DFT results

[DFT (r2SCAN)] LiCd3 intermetallic (Pm-3m): incompressibility = 46 GPa
[GW (G₀W₀@PBE)] SnGeO4 (Cmmm): calculated smallest valence-to-conduction band gap at the same k-point = 1.929 eV
[PBE+U] TbCrTeO6 (P-31c): volume per atom = 13 Å³ per atom
[DFT-PBEsol] HfZr2WC4 (hafnium zirconium tungsten carbide) (Cm), +1% uniaxial strain along [001]: mean density of states in a window of roughly ±0.2 eV centred on EF = 0.297 states/eV per atom, energy difference ΔE with respect to the unstrained lattice = 1.563 meV/atom, σ (uniaxial, tension positive) = 4.491 GPa
[PBE+D3(BJ)] 1T-SnSe2 (P-3m1), +3% biaxial strain in the (0001) plane: unit-cell parameter a = 3.957 Å, cell length c = 5.762 Å, D_calc = 5.880 g/cm^3, nearest-neighbor distance averaged over all atoms = 2.764 Å, shortest Se–X distance (X in the first shell) = 2.764 Å, maximum first-shell Se–neighbour separation r_max = 2.764 Å [experiment: unstrained SnSe2 (hexagonal layered, P-3m1): a = 3.81, c = 6.133 Å (powder X-ray diffraction); unstrained SnSe2 (trigonal, P-3m1): density 6.01 g/cm³]
[DFT (r2SCAN)] cubic Laves phase ScAl2, +1.5% biaxial strain in the (001) plane: mean density of states in a window of roughly ±0.2 eV centred on EF = 0.570 states/eV per atom, energy difference ΔE with respect to the unstrained lattice = 5.715 meV/atom, mean biaxial stress (tension positive) = 3.266 GPa
[r2SCAN+D3(BJ)] CsPbI3 (cesium lead iodide) (Pm-3m), on the lattice of CsPbBr3: C44 = 5.41 GPa, Poisson's ratio νH in the Hill approximation = 0.343
[DFT (LDA)] Ti2Ga2SnGe (titanium gallium tin germanide) (P4mm): mean density of states in a window of roughly ±0.2 eV centred on EF = 0.654 states/eV per atom
[DFT-PBE] Li2TaNbS6 (lithium tantalum niobium sulfide) (R3): formation energy from the elements = -1.0 eV atom⁻¹
[DFT-PBEsol] CaAgAs (P63/mmc), on the lattice of CaAuAs: incompressibility = 62 GPa
[DFT (r2SCAN)] Fe6TeSe5 (R3), at 8 GPa: volume per atom = 17 Å³ per atom
[MACE-MPA-0 (machine-learned potential)] Ti3W2Si3 (P63/mcm): lowest q = 0 optical phonon frequency ν_opt (minus sign if imaginary) = 83.39 1/cm
[PET-MAD-S 1.6 (machine-learned potential)] Sc3In2N5 (scandium indium nitride) (I4/mmm), +1.5% biaxial strain in the (001) plane, other dimensions held: energy difference ΔE with respect to the unstrained lattice = 7.112 meV/atom, mean biaxial stress (tension positive) = 6.125 GPa
[DFT-PBE] Sr2ZrTiO6 (I4/m): calculated smallest valence-to-conduction band gap at the same k-point = 2.791 eV
[GLLB-SC] InGaAl2N4 (indium gallium aluminum nitride) (Cm), +3% uniaxial strain along [001]: calculated smallest valence-to-conduction band gap at the same k-point = 2.615 eV
[GFN1-xTB (tight binding)] CSi3 (P3m1), +0.5% uniaxial strain along [0001]: volume per atom = 16 Å³ per atom
[DFT-PBEsol] Cd2SeTe (P4/mmm): formation energy from the elements = -0.3 eV atom⁻¹
[DFT (r2SCAN)] Sr2TiRuO6 (P4/mmm) (remark: doubtful): formation energy from the elements = -2.8 eV atom⁻¹
[rev-vdW-DF2] GeBi2Sb2Te7 (P3m1): volume per atom = 32 Å³ per atom
[PET-OMAD-S (machine-learned potential)] HfNbTi2Si4 (hafnium niobium titanium silicide) (Pmmm), at 2.5 GPa: volume per atom = 15 Å³ per atom
[EAM (force field)] TiMoCu2 intermetallic (P4mm) (remark: doubtful: it relaxed to a cell whose proportions differ from the given one's by over 8%): C44 = 80.83 GPa, Poisson's ratio νH in the Hill approximation = 0.304, longitudinal sound speed in the polycrystalline material = 5.137 km/s, transverse elastic wave velocity in the polycrystal = 2.726 km/s, Debye temperature ΘD from the average sound velocity = 371.0 K
[DFT-PBE] MgCo6Ge3Si3 (P-6m2), +1.2% biaxial strain in the (0001) plane: volume per atom = 13 Å³ per atom
[DFT-PBE] Pb2Pd3Al intermetallic (R-3m): volume per atom = 19 Å³ per atom
[DFT (r2SCAN)] KScTi2O6 (potassium scandium titanium oxide) (Amm2): calculated bandgap energy = 2.9 eV
[vdW-DF-cx] In3Li5O4 (indium lithium oxide) (C2/m): formation energy from the elements = -1.2 eV atom⁻¹
[DFT-PBE] Fe6CoPt intermetallic (P4/mmm) (remark: doubtful: it includes the strain energy of another functional's geometry): formation energy from the elements = 0.0 eV atom⁻¹
[PW91] WMoZn12 intermetallic (R-3m), -4.5% biaxial strain in the (0001) plane, other dimensions held (remark: doubtful): mean density of states in a window of roughly ±0.4 eV centred on EF = 0.365 states/eV per atom, DOS spin polarization near EF = -11.92 %
[RPBE] Sb4SeTe5, nanosheet, +0.5% biaxial strain in its plane: electron affinity χ = 4.1 eV
[EAM (force field)] NiCuAl6 intermetallic (P-6m2), at 3 GPa: volume per atom = 16 Å³ per atom
[GFN1-xTB (tight binding)] NbMoS4 (P-6m2), -1.5% uniaxial strain along [11-20]: mean density of states in a window of roughly ±0.2 eV centred on EF = 0.729 states/eV per atom, energy difference ΔE with respect to the unstrained lattice = 1.333 meV/atom, σ (uniaxial, tension positive) = -1.825 GPa
[DFT-PBEsol] CsLiMoSe4 (cesium lithium molybdenum selenide) (F-43m): lowest q = 0 optical phonon frequency ν_opt (minus sign if imaginary) = -40.27 1/cm, optical anisotropy Δn (ne − no) = 0.000
[hybrid DFT (HSE06)] cubic RuSe2: calculated bandgap energy = 1.2 eV [experiment: optical gap 1.0 eV (298 K)]